DFT results

CaZn2Si2 (P4/nmm) | PET-OMAD-S (machine-learned potential) | volume per atom: 17.6 A^3/atom
fcc Sb (Fm-3m) | PBE | volume per atom: 27.4 A^3/atom [expt.: volume = 24.49 Å³/atom (diffraction)]
ZrTa3Si4 (Pmm2) | LDA | D(E) averaged from about 0.2 eV below to about 0.2 eV above E_F: 0.446 states/eV per atom
LiPbCr2F9 (C2/c) | r2SCAN | maximum atom-resolved spin moment: 2.860 μB
ferroelectric LiNbO3 (R3c), +2.4% biaxial strain in the (11-20) plane, other dimensions held | PET-MAD-S 1.6 (machine-learned potential) | ΔE vs. the undeformed cell: 9.606 meV/atom | average in-plane normal stress (+ tensile, − compressive): 5.631 GPa
HfN (P63/mmc) | PET-OMat-S (machine-learned potential) | Voigt–Reuss–Hill shear modulus: 144.6 GPa | E_Hill: 360.9 GPa | elastic constant C11: 459.9 GPa | elastic constant C12: 143.6 GPa | elastic constant C13: 117.7 GPa | elastic constant C33: 472.1 GPa [expt.: HfN (cubic, Fm-3m): shear modulus = 202 GPa; HfN (fcc, Fm-3m): Young's modulus = 530 GPa]
ZrMoS2 (Pmm2) | MACE-MPA-0 (machine-learned potential) | Voigt–Reuss–Hill shear modulus: 79.83 GPa | E_Hill: 208.3 GPa | ν_VRH: 0.305 | longitudinal sound speed in the polycrystalline material: 6.603 km/s | transverse elastic wave velocity in the polycrystal: 3.499 km/s | elastic Debye temperature θ_D: 462.1 K
InGaP2 (P3m1) | GW (G₀W₀@LDA) | calculated bandgap: 1.28 eV [expt.: Ga0.5In0.5P (alloy, F-43m): band gap = 1.92 eV (298 K, totally disordered alloy, near 1:1 Ga:In)]
W2N (I41/amd) | PBEsol | D(E) averaged from about 0.2 eV below to about 0.2 eV above E_F: 0.564 states/eV per atom
HfVSiGe (Pmm2), ε_biax = +2.4% in the (001) plane | PBEsol | D(E) averaged from about 0.2 eV below to about 0.2 eV above E_F: 0.530 states/eV per atom | ΔE vs. the undeformed cell: 11.25 meV/atom | average in-plane normal stress (+ tensile, − compressive): 5.288 GPa
Na2HPO4 (P21), uniaxial strain ε = -0.5% along [010] | PBEsol | ΔE vs. the undeformed cell: 0.083 meV/atom | uniaxial stress σ (positive in tension): -0.311 GPa
PtTe (P42/mmc) | PBEsol | lowest q = 0 optical phonon frequency ν_opt (minus sign if imaginary): 78.15 cm⁻¹
Heusler MnNi2Ge, uniaxial strain ε = -1.5% along [001] | PBEsol | volume per atom: 11.7 A^3/atom
Eu2Y2Rh9Ge5 (R-3m) | PBE+U | volume per atom: 17.7 A^3/atom
Pb2NbSnO6 (P4/mmm) | PBE | volume per atom: 14.1 A^3/atom
CuGaSSe (P3m1), +0.5% biaxial strain in the (11-20) plane | PET-OMat-S (machine-learned potential) | volume per atom: 21.4 A^3/atom
Si3P4 (P31c) | RPBE+D3 (remark: doubtful: it includes the strain energy of another functional's geometry) | formation energy from the elements: -0.01 eV per atom
CuBr-IV (P4/nmm), ε_biax = +1.5% in the (001) plane | PBE+D3(BJ) (remark: doubtful: the cell may not be fully relaxed) | ΔE vs. the undeformed cell: 0.489 meV/atom | average in-plane normal stress (+ tensile, − compressive): 0.906 GPa
AuMnSb (I-4m2) | PBE | total magnetic moment per atom: 0.00 μB/atom
W2Mo2Se3Te5 (Pm) | PBE+D3(BJ) | formation energy from the elements: -0.28 eV per atom
hexagonal ReB2, uniaxial strain ε = +2% along [1-100] | LDA | D(E) averaged from about 0.2 eV below to about 0.2 eV above E_F: 0.213 states/eV per atom
tetragonal LaC2 (I4/mmm), uniaxial strain ε = +1.6% along [001] | MACE-MPA-0 (machine-learned potential) (remark: without LO-TO splitting) | highest optical phonon frequency at Γ: 1646 cm⁻¹
Ga3ScO6 (R3) | r2SCAN | formation energy from the elements: -2.49 eV per atom
BaSrFeBiO6 (F-43m) | revTPSS (remark: not the ground state) | maximum atom-resolved spin moment: 2.509 μB
Sn2Cd2P2IBr, two-dimensional structure | PBEsol (remark: doubtful) | ionisation energy: 5.32 eV
Fe5ZnO8 (F-43m) | PBEsol (remark: not the ground state) | volume per atom: 9.4 A^3/atom
BiSbS3 (R3m) | PBE+D3 | volume per atom: 25.2 A^3/atom
Ba4PdO6 (R-3c), +2.4% biaxial strain in (10-10), no Poisson relaxation | r2SCAN (remark: doubtful) | ΔE vs. the undeformed cell: 10.86 meV/atom
Mg2ZnO3 (P63/mmc) | BLYP+D3 (remark: doubtful: it includes the strain energy of another functional's geometry) | formation energy from the elements: -2.59 eV per atom
β-quartz GeO2 | HSE06@PBE | calculated bandgap: 5.13 eV [expt.: GeO2 (rutile, P42/mnm): optical gap = 5.35 eV (direct-allowed transition)]
ZnSnO2 (P4mm) | MACE-MPA-0+D3(BJ) (machine-learned potential) (remark: doubtful: the cell is unstable against strain in DFT) | elastic constant C11: 101.3 GPa | elastic constant C12: 63.91 GPa | elastic constant C13: 6.50 GPa | elastic constant C33: 17.69 GPa | elastic constant C44: -1.99 GPa
MnFe2NiB2 (Cmm2) | SevenNet-l3i5 (machine-learned potential) (remark: without LO-TO splitting) | highest optical phonon frequency at Γ: 558 cm⁻¹